Measurements on bulk PbF2 (Fm-3m) find a band gap of 5.84 eV (298 K, reflectance).
Q: What does HSE06@PBE give for the (0 0 1) face of tetragonal PbF₂ (#92) (film thickness 10.0 Å)?
A: The calculated band gap is 5.2 eV.

Experiment gives MgSe (zinc blende, F-43m) a band gap of 4.05 eV (300 K).
Q: What does rev-vdW-DF2 give for rock-salt MgSe (Fm-3m)?
A: The calculated band gap is 1.5 eV.

Task: estimate the HSEsol result for the (11-20) surface of ScZnAlO4 (R3m) (4.9 Å film).
Answer: calculated band gap 4.0 eV

Task: estimate the optB86b-vdW result for the (112̄0) face of rhombohedral Si₂CGe (#160) (film thickness 10.1 Å).
Answer: calculated band gap 0.0 eV